Relaxed structures from a DFT study of interstitial Pt in SrBi2Ta2O9 (Cmc21)

They can include metastable forms and reference structures, such as a clean host or a free molecule. Learned potentials proposed many of the starting structures, and made any amorphous part.

A periodic cell (Bi16O72PtSr8Ta16, charge +4), relaxed in r2SCAN with forces of up to 0.22 eV/Å left:
113
Lattice="0 0 -11.1166 0 11.1055 -5.5583 12.5713 -2.7764 0" pbc="T T T"
O 10.427 8.367 -15.486
O 1.737 8.355 -15.397
O 6.299 8.439 -15.185
O 8.6 4.527 -14.084
O -0.001 6.697 -14.084
O 3.979 7.328 -14.089
Ta 10.47 4.166 -13.997
Sr 12.543 6.92 -14.004
Ta 2.127 6.952 -14.005
Bi 5.085 9.707 -13.713
Bi 5.076 4.049 -13.614
Bi 7.618 6.725 -13.649
O 10.482 2.708 -12.695
O 2.142 5.506 -12.66
O 10.49 8.274 -12.7
O 1.804 2.721 -12.625
O 10.857 5.519 -12.627
O 1.696 8.271 -12.624
O 6.412 8.346 -12.518
O 6.279 5.535 -12.405
O 6.279 2.737 -12.288
O 3.985 9.35 -11.441
O 8.584 1.025 -11.316
Ta 1.974 4.078 -11.303
O 0.049 4.425 -11.256
O 8.593 6.555 -11.346
Ta 2.073 9.691 -11.271
O 0.04 9.918 -11.25
Sr 12.535 -1.444 -11.239
Ta 10.418 1.365 -11.222
Sr 12.541 4.187 -11.238
Ta 10.428 6.924 -11.228
Bi 5.099 7.446 -11.152
O 3.984 3.911 -11.043
Bi 7.553 -1.244 -10.813
Bi 7.5 4.356 -10.81
Bi 5.03 1.612 -10.742
O 10.877 0.022 -9.865
O 2.221 0.083 -9.915
O 1.673 2.77 -9.867
O 10.468 2.814 -9.921
O 10.845 5.583 -9.856
O 10.467 8.376 -9.915
O 2.167 5.5 -9.815
O 1.825 8.335 -9.848
O 6.181 5.666 -9.656
O 6.271 8.457 -9.668
O 6.29 0.103 -9.581
Pt 4.168 5.391 -9.614
O 6.297 2.887 -9.472
O 8.588 4.546 -8.568
O 0.015 6.724 -8.584
Ta 10.463 -1.38 -8.456
O 8.617 -0.994 -8.546
O 0.019 1.118 -8.528
Ta 10.418 4.192 -8.461
Ta 2.026 1.428 -8.431
Sr 12.537 1.414 -8.446
O 3.951 1.895 -8.424
Ta 1.968 7.015 -8.36
O 3.952 7.038 -8.401
Sr 12.538 6.981 -8.447
Bi 7.654 1.146 -7.974
Bi 7.486 6.718 -7.979
Bi 5.055 9.546 -7.968
Bi 5.054 3.712 -7.792
O 2.115 -0.064 -7.168
O 10.493 2.723 -7.154
O 10.879 -0.036 -7.083
O 1.634 2.747 -7.067
O 1.946 5.524 -7.091
O 10.886 5.507 -7.081
O 10.508 8.276 -7.146
O 1.689 8.325 -7.049
O 6.235 5.329 -6.85
O 6.313 -0.101 -6.801
O 6.302 8.215 -6.806
O 6.381 2.589 -6.666
O 3.935 3.785 -5.952
O 8.616 0.994 -5.777
O 8.593 6.55 -5.845
O 3.957 9.302 -5.774
Ta 10.469 1.378 -5.672
Ta 2.027 4.163 -5.668
Ta 10.449 6.915 -5.68
O 0.018 9.94 -5.67
Sr 12.54 -1.417 -5.642
O 12.568 1.605 -5.647
Sr 12.541 4.169 -5.609
Ta 2.11 9.744 -5.619
Bi 7.631 -1.172 -5.195
Bi 7.566 4.291 -5.187
Bi 4.963 7.152 -5.2
Bi 5.022 1.445 -5.102
O 2.168 0.035 -4.394
O 10.434 2.819 -4.364
O 10.841 0.02 -4.3
O 1.768 2.798 -4.296
O 2.164 5.57 -4.333
O 10.815 5.577 -4.295
O 6.303 0.079 -3.976
O 6.282 2.873 -3.968
O 6.261 5.609 -4.024
O 0.037 1.185 -2.956
O 3.99 1.708 -2.995
Ta 10.463 -1.364 -2.884
O 8.616 -0.988 -2.95
Ta 2.13 1.337 -2.935
Sr 12.551 1.383 -2.922
Bi 7.545 1.228 -2.387
O 2.111 -0.077 -1.596
O 10.888 -0.021 -1.504
O 6.24 -0.089 -1.222

A periodic cell (Bi16O72PtSr8Ta16, charge +4, atomic moments summing to 1.8 μB), relaxed in r2SCAN with forces of up to 0.10 eV/Å left:
113
Lattice="0 0 -11.1166 0 11.1055 -5.5583 12.5713 -2.7764 0" pbc="T T T"
O 10.377 8.459 -15.539
O 1.703 8.39 -15.397
O 6.339 8.391 -15.089
O 0.003 6.75 -14.078
O 3.96 7.352 -14.148
Ta 10.456 4.189 -14.025
O 8.591 4.51 -13.971
Ta 2.114 6.976 -13.992
Sr 0.003 9.714 -13.999
Bi 5.074 9.569 -13.584
Bi 7.459 6.722 -13.531
O 10.421 8.233 -12.777
O 10.484 2.694 -12.736
O 2.118 5.499 -12.723
O 1.751 2.743 -12.612
O 10.838 5.466 -12.576
O 1.736 8.301 -12.599
O 6.081 2.778 -12.397
O 5.938 5.538 -12.448
O 6.304 8.271 -12.316
O 8.639 1.055 -11.329
O 3.965 3.776 -11.318
O 0.052 4.408 -11.27
O 8.644 6.476 -11.32
O 12.53 7.195 -11.285
Ta 10.498 1.336 -11.247
Sr 0.042 1.38 -11.192
Ta 2.078 4.183 -11.208
Sr 0.035 6.942 -11.226
Ta 10.551 7.023 -11.243
O 3.972 9.408 -11.223
Ta 2.102 9.725 -11.212
Pt 6.06 4.228 -10.991
Bi 8.755 4.337 -10.902
Bi 4.899 7.335 -10.767
Bi 7.568 -1.234 -10.74
Bi 4.877 1.287 -10.688
O 2.106 0.077 -9.952
O 10.484 2.899 -10.014
O 10.407 8.46 -9.976
O 2.149 5.649 -9.939
O 10.83 5.593 -9.877
O 10.89 0.078 -9.824
O 1.739 2.827 -9.825
O 1.678 8.384 -9.842
O 6.11 2.788 -9.657
O 5.975 5.569 -9.62
O 6.237 0.021 -9.522
O 6.301 8.428 -9.544
O 8.693 4.515 -8.731
O 12.55 -1.636 -8.526
O 8.621 -0.935 -8.53
O 3.954 1.637 -8.499
O 12.563 3.929 -8.527
O 3.948 7.426 -8.531
Ta 10.476 -1.342 -8.443
Ta 2.076 1.396 -8.431
Sr 0.033 4.168 -8.415
Ta 10.593 4.177 -8.354
Ta 2.13 6.984 -8.436
Sr 0.01 9.753 -8.407
Bi 5.05 9.559 -7.956
Bi 7.619 1.182 -7.928
Bi 7.526 6.751 -7.9
Bi 4.925 3.911 -7.826
O 10.454 2.67 -7.201
O 2.136 5.496 -7.178
O 10.444 8.242 -7.217
O 2.054 -0.079 -7.149
O 1.717 2.737 -7.059
O 10.887 -0.059 -7.041
O 10.872 5.499 -7.032
O 1.678 8.291 -7.049
O 6.316 -0.111 -6.754
O 6.307 2.651 -6.76
O 6.254 5.403 -6.792
O 6.334 8.258 -6.753
O 8.6 6.579 -5.888
O 8.628 1.014 -5.82
O 3.95 3.789 -5.766
Ta 2.069 4.18 -5.657
O 0.007 4.426 -5.749
Ta 10.459 6.984 -5.651
O 12.524 7.188 -5.709
O 3.966 9.38 -5.733
Ta 2.105 9.704 -5.662
Sr 0.031 1.42 -5.633
Ta 10.481 1.369 -5.646
Sr 0.017 6.961 -5.589
Bi 5.046 1.4 -5.252
Bi 7.566 -1.25 -5.183
Bi 7.503 4.284 -5.211
Bi 5.001 7.138 -5.166
O 2.05 0.077 -4.382
O 10.452 2.872 -4.412
O 2.12 5.636 -4.381
O 10.875 0.074 -4.267
O 1.704 2.851 -4.272
O 10.783 5.635 -4.264
O 6.244 2.827 -4.058
O 6.303 0.076 -3.986
O 6.23 5.59 -4.019
O 3.94 1.732 -3.06
O 12.561 -1.604 -2.956
Ta 10.47 -1.354 -2.873
O 8.629 -0.895 -2.916
Ta 2.071 1.406 -2.881
Sr 0.023 4.209 -2.862
Bi 4.813 3.881 -2.758
Bi 7.552 1.2 -2.388
O 2.087 -0.068 -1.606
O 10.919 -0.051 -1.48
O 6.265 -0.041 -1.159

A periodic cell (Bi16O72PtSr8Ta16, charge +2), relaxed in r2SCAN with forces of up to 0.45 eV/Å left:
113
Lattice="0 0 -11.1166 0 11.1055 -5.5583 12.5713 -2.7764 0" pbc="T T T"
O 10.382 8.412 -15.505
O 1.715 8.387 -15.392
O 6.321 8.403 -15.115
O 0.008 6.74 -14.081
O 3.963 7.339 -14.128
Ta 10.477 4.198 -14.018
Ta 2.119 6.973 -13.992
Sr 0.006 9.723 -14.011
O 8.616 4.535 -13.908
Bi 5.056 9.565 -13.561
Bi 7.482 6.727 -13.537
O 10.51 2.717 -12.706
O 2.104 5.497 -12.719
O 10.431 8.264 -12.741
O 1.681 2.731 -12.62
O 10.901 5.514 -12.608
O 1.728 8.299 -12.6
O 6.111 2.734 -12.364
O 5.998 5.562 -12.441
O 6.308 8.275 -12.32
O 8.643 1.064 -11.345
O 3.888 3.726 -11.337
O 0.014 4.403 -11.284
O 8.665 6.496 -11.34
O 12.548 7.22 -11.274
O 3.979 9.441 -11.28
Ta 10.518 1.349 -11.23
Sr 0.016 1.363 -11.197
Ta 2.081 4.162 -11.212
Sr 0.042 6.933 -11.222
Ta 10.573 7.011 -11.237
Ta 2.128 9.729 -11.217
Pt 6.193 4.21 -10.966
Bi 8.753 4.329 -10.982
Bi 4.938 7.228 -10.782
Bi 7.557 -1.238 -10.749
Bi 4.903 1.354 -10.708
O 2.1 0.081 -9.955
O 10.532 2.803 -9.907
O 2.131 5.642 -9.933
O 10.888 5.593 -9.873
O 10.403 8.433 -9.95
O 10.889 0.028 -9.847
O 1.694 2.825 -9.818
O 1.701 8.388 -9.842
O 6.13 2.775 -9.561
O 6.3 8.416 -9.558
O 6.247 0.035 -9.535
O 6.007 5.638 -9.546
O 8.708 4.543 -8.744
O 12.541 -1.639 -8.515
O 8.613 -0.949 -8.548
O 3.937 1.648 -8.499
O 0.003 6.711 -8.505
O 3.95 7.406 -8.495
Ta 10.464 -1.35 -8.448
Ta 2.07 1.399 -8.435
Sr 0.011 4.173 -8.418
Ta 10.584 4.18 -8.375
Ta 2.131 6.974 -8.436
Sr 0.016 9.747 -8.406
Bi 7.463 6.708 -8.059
Bi 7.572 1.207 -7.965
Bi 5.032 9.538 -7.966
Bi 4.927 3.936 -7.91
O 2.047 -0.081 -7.163
O 2.133 5.49 -7.169
O 10.448 8.259 -7.182
O 10.869 -0.035 -7.059
O 1.706 2.737 -7.055
O 10.444 2.725 -7.141
O 10.882 5.518 -7.047
O 1.678 8.286 -7.049
O 6.294 -0.089 -6.772
O 6.294 2.678 -6.762
O 6.25 5.402 -6.806
O 6.316 8.231 -6.788
O 8.618 1.02 -5.807
O 8.597 6.543 -5.844
O 3.953 9.366 -5.76
O 12.563 1.649 -5.741
O 3.939 3.772 -5.719
Ta 2.087 4.172 -5.654
Ta 10.42 6.96 -5.663
O 12.546 7.18 -5.701
Ta 2.089 9.707 -5.666
Sr 0.017 1.424 -5.642
Ta 10.467 1.374 -5.646
Sr 0.014 6.955 -5.603
Bi 7.485 4.307 -5.254
Bi 7.54 -1.22 -5.201
Bi 5.026 1.473 -5.226
Bi 5.018 7.137 -5.205
O 2.073 0.087 -4.389
O 10.439 2.846 -4.366
O 2.111 5.635 -4.377
O 10.866 0.056 -4.276
O 1.675 2.845 -4.272
O 10.805 5.604 -4.282
O 6.286 0.088 -3.993
O 6.25 2.856 -4.033
O 6.243 5.608 -4.034
O 12.549 -1.627 -2.969
O 3.926 1.764 -3.032
Ta 10.463 -1.357 -2.872
O 8.62 -0.912 -2.929
Ta 2.064 1.414 -2.883
Sr 0.006 4.208 -2.866
Bi 4.859 3.931 -2.669
Bi 7.553 1.195 -2.384
O 2.086 -0.069 -1.615
O 10.906 -0.049 -1.492
O 6.262 -0.059 -1.173

A periodic cell (Bi16O72PtSr8Ta16, charge +3, atomic moments summing to 0.9 μB), relaxed in r2SCAN with forces of up to 0.21 eV/Å left:
113
Lattice="0 0 -11.1166 0 11.1055 -5.5583 12.5713 -2.7764 0" pbc="T T T"
O 10.384 8.415 -15.507
O 1.719 8.387 -15.395
O 6.325 8.415 -15.105
O 0.006 6.744 -14.088
O 3.964 7.346 -14.124
Ta 10.475 4.197 -14.023
Ta 2.118 6.974 -13.991
Sr 0.005 9.716 -14.016
O 8.613 4.541 -13.926
Bi 5.064 9.568 -13.578
Bi 7.493 6.736 -13.534
O 10.497 2.721 -12.705
O 2.101 5.495 -12.725
O 10.429 8.262 -12.746
O 1.668 2.73 -12.628
O 10.891 5.508 -12.606
O 1.726 8.3 -12.602
O 6.133 2.781 -12.351
O 6.02 5.53 -12.423
O 6.3 8.267 -12.323
O 3.872 3.688 -11.363
O 8.645 1.052 -11.348
O 0.009 4.402 -11.29
O 8.663 6.495 -11.341
O 12.551 7.221 -11.278
Ta 10.52 1.346 -11.234
Sr 0.016 1.361 -11.2
Ta 2.074 4.16 -11.216
Sr 0.039 6.929 -11.229
Ta 10.57 7.017 -11.242
O 3.973 9.396 -11.245
Ta 2.109 9.73 -11.217
Pt 6.185 4.243 -10.955
Bi 8.778 4.337 -10.968
Bi 4.897 7.303 -10.771
Bi 7.556 -1.214 -10.746
Bi 4.878 1.355 -10.694
O 2.111 0.085 -9.961
O 10.403 8.432 -9.951
O 10.523 2.813 -9.92
O 2.128 5.641 -9.94
O 10.871 5.581 -9.888
O 10.891 0.029 -9.847
O 1.682 2.823 -9.823
O 1.681 8.387 -9.848
O 6.145 2.804 -9.618
O 5.988 5.6 -9.567
O 6.301 8.41 -9.551
O 6.24 0.051 -9.527
O 8.707 4.538 -8.747
O 12.549 -1.646 -8.512
O 8.614 -0.942 -8.537
O 3.939 1.678 -8.528
O 0.001 6.713 -8.505
O 3.943 7.421 -8.541
Ta 10.467 -1.347 -8.449
Ta 2.06 1.401 -8.44
Sr 0.012 4.176 -8.426
Ta 10.583 4.176 -8.367
Ta 2.122 6.975 -8.444
Sr 0.01 9.742 -8.406
Bi 7.479 6.718 -7.993
Bi 7.594 1.191 -7.941
Bi 5.036 9.55 -7.948
Bi 4.915 3.917 -7.839
O 2.073 -0.082 -7.165
O 2.14 5.492 -7.179
O 10.455 8.261 -7.185
O 10.878 -0.036 -7.061
O 1.709 2.737 -7.061
O 10.442 2.715 -7.145
O 1.687 8.286 -7.053
O 10.878 5.519 -7.05
O 6.303 -0.105 -6.76
O 6.296 2.657 -6.752
O 6.246 5.398 -6.788
O 6.319 8.236 -6.776
O 8.596 6.556 -5.866
O 8.621 1.005 -5.809
O 3.941 3.781 -5.767
O 3.961 9.374 -5.756
Ta 2.067 4.18 -5.659
O 0.002 4.429 -5.747
Ta 10.429 6.965 -5.663
O 12.546 7.175 -5.702
Ta 2.094 9.706 -5.667
Sr 0.022 1.425 -5.644
Ta 10.47 1.37 -5.646
Sr 0.016 6.964 -5.604
Bi 7.551 -1.241 -5.193
Bi 5.038 1.434 -5.216
Bi 7.486 4.306 -5.214
Bi 5.012 7.142 -5.18
O 2.083 0.088 -4.395
O 10.441 2.842 -4.37
O 2.121 5.636 -4.382
O 10.876 0.054 -4.28
O 1.692 2.849 -4.278
O 10.798 5.606 -4.287
O 6.296 0.077 -3.988
O 6.234 2.849 -4.028
O 6.243 5.618 -4.011
O 12.555 -1.63 -2.98
O 3.929 1.764 -3.021
Ta 10.468 -1.356 -2.874
O 8.624 -0.906 -2.927
Ta 2.054 1.41 -2.881
Sr 0.008 4.211 -2.867
Bi 4.824 3.888 -2.664
Bi 7.569 1.188 -2.378
O 2.087 -0.071 -1.618
O 10.91 -0.048 -1.498
O 6.261 -0.046 -1.171

A periodic cell (Bi16O72PtSr8Ta16, charge +5, atomic moments summing to 0.9 μB), relaxed in r2SCAN with forces of up to 0.20 eV/Å left:
113
Lattice="0 0 -11.1166 0 11.1055 -5.5583 12.5713 -2.7764 0" pbc="T T T"
O 10.385 8.517 -15.568
O 1.706 8.393 -15.394
O 6.346 8.347 -15.079
O 3.965 7.349 -14.16
O 0.009 6.762 -14.059
Ta 10.435 4.187 -14.018
O 8.573 4.49 -14.032
Ta 2.115 6.979 -13.981
Sr 0.023 9.722 -13.993
Bi 7.447 6.684 -13.57
Bi 5.084 9.54 -13.591
O 10.493 2.648 -12.79
O 10.407 8.223 -12.804
O 2.142 5.504 -12.715
O 1.823 2.76 -12.596
O 1.75 8.309 -12.588
O 6.019 2.749 -12.49
O 10.777 5.439 -12.547
O 5.904 5.516 -12.482
O 6.319 8.252 -12.305
O 8.609 1.035 -11.338
Ta 10.432 1.333 -11.28
O 4.057 3.862 -11.251
O 8.616 6.509 -11.275
Ta 10.551 7.049 -11.264
O 12.502 7.16 -11.274
Sr 0.06 1.403 -11.179
Ta 2.076 4.207 -11.192
O 0.1 4.435 -11.223
Sr 0.014 6.968 -11.228
O 3.983 9.401 -11.182
Ta 2.131 9.714 -11.196
Pt 6.024 4.154 -11.072
Bi 7.552 -1.277 -10.761
Bi 4.945 7.29 -10.763
Bi 4.841 1.202 -10.67
Bi 8.689 4.454 -10.682
O 10.314 3.038 -10.138
O 10.423 8.492 -9.995
O 2.089 0.067 -9.939
O 2.182 5.669 -9.927
O 10.871 0.17 -9.791
O 1.805 2.829 -9.818
O 10.737 5.611 -9.845
O 1.667 8.384 -9.827
O 6.105 2.737 -9.731
O 5.99 5.502 -9.663
O 6.215 -0.037 -9.526
O 6.31 8.416 -9.534
O 12.53 3.907 -8.576
O 8.652 4.539 -8.576
O 12.552 -1.606 -8.538
O 8.624 -0.935 -8.525
O 3.976 1.571 -8.502
O 3.971 7.403 -8.502
Ta 10.481 -1.316 -8.445
Ta 2.094 1.387 -8.418
Sr 0.068 4.148 -8.394
Ta 2.155 6.996 -8.433
Sr 0.013 9.778 -8.401
Ta 10.627 4.185 -8.308
Bi 5.05 9.563 -7.97
Bi 7.647 1.154 -7.929
Bi 4.966 3.943 -7.846
Bi 7.561 6.79 -7.848
O 10.462 2.619 -7.265
O 2.102 5.516 -7.171
O 10.445 8.222 -7.242
O 2.034 -0.076 -7.122
O 1.747 2.734 -7.053
O 1.656 8.297 -7.052
O 10.894 -0.079 -7.013
O 10.895 5.476 -6.989
O 6.325 -0.119 -6.755
O 6.326 2.655 -6.797
O 6.249 5.426 -6.803
O 6.333 8.279 -6.73
O 8.612 6.598 -5.872
O 8.634 1.031 -5.841
O 3.968 3.837 -5.79
Ta 2.083 4.188 -5.657
O 0.013 4.418 -5.746
O 12.516 7.208 -5.707
O 3.967 9.39 -5.721
Ta 2.11 9.702 -5.66
Sr 0.052 1.426 -5.621
Ta 10.49 1.372 -5.64
Sr 0.04 6.955 -5.55
Ta 10.482 7.005 -5.624
Bi 5.062 1.373 -5.313
Bi 7.564 -1.283 -5.198
Bi 7.513 4.263 -5.238
Bi 4.984 7.116 -5.171
O 10.463 2.915 -4.46
O 2.023 0.067 -4.368
O 2.124 5.638 -4.37
O 1.726 2.862 -4.268
O 10.863 0.1 -4.242
O 10.785 5.674 -4.228
O 6.244 2.809 -4.109
O 6.295 0.058 -4.006
O 6.225 5.572 -4.047
O 3.946 1.712 -3.106
Ta 10.465 -1.359 -2.872
O 8.629 -0.906 -2.905
O 0 1.21 -2.934
Ta 2.082 1.405 -2.877
Bi 4.787 3.856 -2.851
Sr 0.035 4.211 -2.855
Bi 7.515 1.188 -2.428
O 2.095 -0.059 -1.595
O 10.916 -0.056 -1.448
O 6.263 -0.054 -1.168

A periodic cell (Bi16O72PtSr8Ta16, charge +5, atomic moments summing to 2.7 μB), relaxed in r2SCAN with forces of up to 0.15 eV/Å left:
113
Lattice="0 0 -11.1166 0 11.1055 -5.5583 12.5713 -2.7764 0" pbc="T T T"
O 10.395 8.479 -15.545
O 1.707 8.395 -15.395
O 6.331 8.368 -15.079
O 12.563 3.983 -14.074
O 3.959 7.336 -14.146
Ta 10.447 4.184 -14.027
O 8.582 4.522 -14.022
Ta 2.107 6.98 -13.984
Sr 0.003 9.708 -13.992
Bi 5.066 9.558 -13.583
Bi 7.459 6.712 -13.534
O 10.431 8.23 -12.791
O 10.458 2.687 -12.746
O 2.108 5.503 -12.719
O 1.767 2.748 -12.605
O 10.804 5.453 -12.561
O 1.735 8.305 -12.594
O 5.902 5.546 -12.466
O 6.105 2.851 -12.44
O 6.308 8.272 -12.308
O 8.64 1.019 -11.345
Ta 10.494 1.332 -11.253
O 0.04 4.412 -11.266
O 8.629 6.508 -11.322
Ta 10.544 7.043 -11.252
O 12.524 7.189 -11.279
Sr 0.051 1.386 -11.192
O 3.96 3.821 -11.235
Ta 2.071 4.186 -11.203
Sr 0.031 6.945 -11.221
O 3.969 9.38 -11.208
Ta 2.094 9.725 -11.203
Pt 6.061 4.184 -11.051
Bi 8.804 4.377 -10.872
Bi 4.905 7.356 -10.773
Bi 7.555 -1.25 -10.744
Bi 4.825 1.251 -10.6
O 2.121 0.082 -9.959
O 10.45 2.925 -10.036
O 10.404 8.472 -9.979
O 10.791 5.589 -9.884
O 2.109 5.66 -9.935
O 10.886 0.095 -9.81
O 1.732 2.829 -9.822
O 1.672 8.391 -9.833
O 6.123 2.761 -9.694
O 5.959 5.489 -9.698
O 6.216 -0.009 -9.506
O 6.31 8.412 -9.539
O 8.678 4.524 -8.715
O 3.958 7.399 -8.56
O 12.568 -1.636 -8.523
O 8.616 -0.949 -8.514
O 3.956 1.621 -8.523
O 12.547 3.942 -8.522
Ta 10.468 -1.329 -8.444
Ta 2.048 1.393 -8.424
Sr 0.041 4.176 -8.41
Ta 2.131 6.982 -8.438
Sr 0.009 9.754 -8.402
Ta 10.589 4.177 -8.333
Bi 5.053 9.564 -7.955
Bi 7.628 1.172 -7.918
Bi 4.936 3.905 -7.813
Bi 7.565 6.782 -7.839
O 10.446 2.656 -7.213
O 2.132 5.502 -7.175
O 10.441 8.237 -7.224
O 2.061 -0.082 -7.145
O 1.741 2.737 -7.054
O 10.895 -0.065 -7.036
O 10.858 5.5 -7.019
O 1.687 8.293 -7.05
O 6.31 2.639 -6.769
O 6.264 5.406 -6.81
O 6.317 -0.123 -6.749
O 6.336 8.265 -6.737
O 8.599 6.607 -5.866
O 8.63 1.008 -5.825
O 3.961 3.813 -5.755
O 0.01 4.424 -5.753
Ta 2.068 4.188 -5.652
O 12.527 7.192 -5.713
O 3.976 9.38 -5.725
Ta 2.112 9.704 -5.663
Sr 0.039 1.426 -5.623
Ta 10.485 1.366 -5.644
Sr 0.022 6.964 -5.583
Ta 10.478 6.994 -5.637
Bi 7.565 -1.27 -5.202
Bi 5.051 1.382 -5.247
Bi 7.525 4.268 -5.219
Bi 4.979 7.142 -5.17
O 2.057 0.083 -4.383
O 10.451 2.881 -4.426
O 2.113 5.639 -4.375
O 10.876 0.08 -4.261
O 1.71 2.857 -4.269
O 10.785 5.649 -4.256
O 6.25 2.83 -4.085
O 6.305 0.055 -3.987
O 6.214 5.565 -4.034
O 3.954 1.749 -3.077
O 12.564 -1.599 -2.952
Ta 10.491 -1.355 -2.868
O 8.64 -0.876 -2.894
Ta 2.095 1.413 -2.878
Bi 4.83 3.945 -2.863
Sr 0.03 4.213 -2.859
Bi 7.583 1.127 -2.388
O 2.1 -0.065 -1.608
O 10.929 -0.051 -1.475
O 6.266 -0.057 -1.159

A periodic cell (Bi16O72PtSr8Ta16, charge +4), relaxed in r2SCAN with forces of up to 0.15 eV/Å left:
113
Lattice="0 0 -11.1166 0 11.1055 -5.5583 12.5713 -2.7764 0" pbc="T T T"
O 10.376 8.468 -15.542
O 1.692 8.387 -15.396
O 6.349 8.376 -15.081
O 3.956 7.37 -14.17
O 0.013 6.745 -14.066
Ta 10.444 4.19 -14.014
O 8.585 4.502 -13.992
Ta 2.116 6.978 -13.991
Sr 0.005 9.714 -13.984
Bi 5.08 9.588 -13.579
Bi 7.414 6.676 -13.529
O 10.419 8.234 -12.768
O 10.485 2.68 -12.749
O 2.141 5.498 -12.716
O 1.756 2.743 -12.604
O 10.839 5.457 -12.571
O 1.753 8.302 -12.591
O 5.783 5.613 -12.503
O 6.035 2.809 -12.425
O 6.32 8.296 -12.299
O 3.988 3.691 -11.391
O 8.623 1.069 -11.307
Ta 10.467 1.33 -11.256
O 8.648 6.419 -11.326
O 12.514 7.162 -11.264
O 3.989 9.492 -11.253
Sr 0.042 1.376 -11.186
Ta 2.046 4.191 -11.208
O 0.081 4.431 -11.24
Sr 0.035 6.968 -11.22
Ta 10.536 7.003 -11.238
Ta 2.122 9.724 -11.209
Pt 5.853 4.261 -11.026
Bi 8.655 4.294 -10.809
Bi 4.948 7.344 -10.795
Bi 7.578 -1.247 -10.73
Bi 4.896 1.274 -10.699
O 10.433 2.961 -10.07
O 10.379 8.459 -9.973
O 2.101 0.067 -9.94
O 2.222 5.63 -9.931
O 10.887 0.113 -9.812
O 1.773 2.823 -9.823
O 10.818 5.605 -9.848
O 6.201 5.654 -9.77
O 1.738 8.368 -9.835
O 6.037 2.823 -9.64
O 6.251 0.018 -9.519
O 6.313 8.465 -9.529
O 8.689 4.502 -8.679
O 0.001 6.688 -8.559
O 12.541 -1.622 -8.54
O 8.628 -0.923 -8.534
Ta 10.482 -1.344 -8.435
Ta 2.086 1.389 -8.424
O 3.958 1.601 -8.446
Sr 0.047 4.154 -8.394
Ta 10.625 4.181 -8.35
Ta 2.178 6.976 -8.422
O 3.993 7.383 -8.438
Sr 0.028 9.751 -8.413
Bi 5.056 9.559 -7.959
Bi 7.635 1.188 -7.925
Bi 7.541 6.766 -7.886
Bi 4.911 3.898 -7.841
O 10.481 2.654 -7.225
O 2.126 5.483 -7.168
O 10.424 8.238 -7.213
O 2.003 -0.078 -7.138
O 1.714 2.73 -7.051
O 10.888 -0.066 -7.03
O 10.889 5.49 -7.022
O 1.678 8.282 -7.048
O 6.335 -0.102 -6.756
O 6.299 2.657 -6.771
O 6.261 5.404 -6.822
O 6.35 8.276 -6.739
O 8.608 6.565 -5.88
O 8.632 1.04 -5.83
O 3.949 3.76 -5.731
O 0.007 4.42 -5.736
O 12.522 7.192 -5.711
O 3.965 9.372 -5.717
Ta 2.105 9.701 -5.658
Sr 0.026 1.4 -5.63
Ta 10.493 1.373 -5.643
Ta 2.078 4.168 -5.648
Sr 0.024 6.953 -5.575
Ta 10.467 6.982 -5.641
Bi 5.04 1.391 -5.269
Bi 7.507 4.27 -5.251
Bi 7.581 -1.24 -5.183
Bi 4.993 7.152 -5.183
O 2.009 0.066 -4.367
O 10.464 2.881 -4.42
O 2.125 5.627 -4.372
O 10.868 0.074 -4.264
O 1.687 2.841 -4.262
O 10.792 5.64 -4.253
O 6.26 2.809 -4.078
O 6.22 5.563 -4.054
O 6.309 0.082 -3.988
O 3.934 1.703 -3.088
O 12.541 -1.603 -2.936
Ta 10.473 -1.365 -2.874
O 8.635 -0.859 -2.899
Ta 2.08 1.403 -2.88
Sr 0.017 4.21 -2.87
Bi 4.816 3.908 -2.842
Bi 7.536 1.203 -2.414
O 2.084 -0.068 -1.596
O 10.92 -0.044 -1.465
O 6.266 -0.031 -1.159
